[PBEsol+DMFT] LaRuNiP2 [I-4m2]: max. long-lived d moment (PM state) = 0.159 Bohr magnetons, maximum instantaneous local moment of a d shell = 1.465 Bohr magnetons, ratio of the quasiparticle effective mass to the band mass = 1.187
[GGA-PBEsol] Sc2GeTe [R3m]: lowest ω_opt(Γ) (< 0 if imaginary) = 115.5 cm⁻¹, phonon-limited in-plane resistivity ρab at room temperature = 34.67 μΩ·cm, phonon-induced electrical resistivity in the c direction at room temperature = 28.84 μΩ·cm, λep = 0.173, electron mean free path (EMFP) at room temperature = 12.51 nm
[PET-MAD-S 1.6 (machine-learned potential)] CNb2 [P-3m1]: largest normal-mode wavenumber at the simulation cell's Brillouin-zone center = 614.7 cm⁻¹
[GFN1-xTB (tight binding)] B4P2AsSb [Pmm2]: lowest ω_opt(Γ) (< 0 if imaginary) = 115.1 cm⁻¹
[r2SCAN+D3(BJ)] K2ThBr6 [P-31m]: largest normal-mode wavenumber at the simulation cell's Brillouin-zone center = 177.2 cm⁻¹
[DD-r2SCANH] ScAlN2 [Pmc21], -0.75% uniaxial strain along [010]: calculated E_gap = 3.44 eV
[optB86b-vdW] Be2SnSiP4 [I-4], +2% biaxial strain in the (001) plane: ΔE vs. the undeformed cell = 6.664 meV per atom, average in-plane stress (tensile positive) = 2.865 GPa
[GGA-PBEsol] Ga7PAs5Sb [R3m]: ΔHf = -0.28 eV per atom
[r²SCAN] Mg2Zr2Ag [I4/mmm]: lowest ω_opt(Γ) (< 0 if imaginary) = 76.68 cm⁻¹
[MVS] Ca5B3O9F [Cm], -0.75% uniaxial strain along [010]: calculated E_gap = 5.22 eV
[HSE06] Zr2NiZn [P4/mmm]: bulk modulus K = 125 GPa
[LDA (VWN)] V3Au [Cmmm]: density of states within about 0.2 eV of the Fermi energy = 1.133 states/eV per atom, Fermi-surface average of vF = 2.595 10⁵ m/s
[BEEF-vdW] BeCd3Te3Se [R3m]: ΔHf = -0.43 eV per atom
[HSE06] Sc2FeCuCo4C2 [I4/mmm]: density of states within about 0.2 eV of the Fermi energy = 0.381 states/eV per atom
[WC] MgHgSe2 [P-4m2]: lowest ω_opt(Γ) (< 0 if imaginary) = 35.57 cm⁻¹
[GGA-PBEsol] nickel trialuminide (NiAl3) [C2/m], +1% uniaxial strain along [100]: density of states within about 0.2 eV of the Fermi energy = 0.474 states/eV per atom, Fermi-surface average of vF = 6.687 10⁵ m/s, ΔE vs. the undeformed cell = 0.096 meV per atom, stress along the uniaxial loading direction (positive for tension) = 0.417 GPa
[MACE-MPA-0 (machine-learned potential)] NiAs-type NbS [P63/mmc], -1% uniaxial strain along [1-100]: atomic volume = 15.7 Å³/atom [experimental value: unstrained NbS (P63/mmc): volume = 15.42 Å³/atom (diffraction)]
[GW (G₀W₀@PBE)] LaSeCl [F-43m]: extinction coefficient at 589 nm = 0.000
[PET-MAD-S 1.6 (machine-learned potential)] CaScTaPt2 [I-4m2]: bulk modulus K = 108 GPa
[MS0] Al2Ga2GeSb2Te [C2]: ΔHf = -0.21 eV per atom
[PET-MAD-S 1.6 (machine-learned potential)] Pb3STe2 [P-3m1]: atomic volume = 32.2 Å³/atom
[r²SCAN] Cd3Zn2Te5 [Imm2]: ΔHf = -0.56 eV per atom
[r²SCAN] Ca2MgAsSb [Cmc21], at 6 GPa: lowest ω_opt(Γ) (< 0 if imaginary) = 64.16 cm⁻¹
[TM] Y2PSb [P4/mmm]: atomic volume = 25.8 Å³/atom
[MACE-MPA-0 (machine-learned potential)] HfV3Ru4 [P4/mmm]: atomic volume = 14.5 Å³/atom
[r²SCAN] Ba2IrO3 [Immm] (remark: without LO-TO splitting): highest phonon wavenumber at q = 0 (without LO–TO splitting) = 699 cm⁻¹
[PET-OMat-S (machine-learned potential)] In2GaP3 [P3m1]: atomic volume = 24.6 Å³/atom
[HSE06] SrAl2P2 [P63/mmc], on the lattice of SrAl2As2: calculated minimum direct band gap = 1.520 eV
[LDA+U] AgCuF6 [P312], +1.2% shear strain between [11-20] and [1-100] (remark: doubtful: a missing or small moment may come from starting with too little spin, or none): largest local magnetic moment (spin contribution) = 0.000 Bohr magnetons, ΔE vs. the undeformed cell = 0.105 meV per atom, σ_shear = 0.240 GPa
[MACE-MPA-0 (machine-learned potential)] Sr2GaO3H [I4mm]: lowest ω_opt(Γ) (< 0 if imaginary) = 98.53 cm⁻¹
[PET-OMat-S (machine-learned potential)] NaMgAs [P4/nmm]: atomic volume = 23.4 Å³/atom [experimental value: volume = 23.26 Å³/atom (diffraction)]
[HSE03+SOC] La2AlSi2 [Immm], on the lattice of La2InSi2: density of states within about 0.2 eV of the Fermi energy = 0.592 states/eV per atom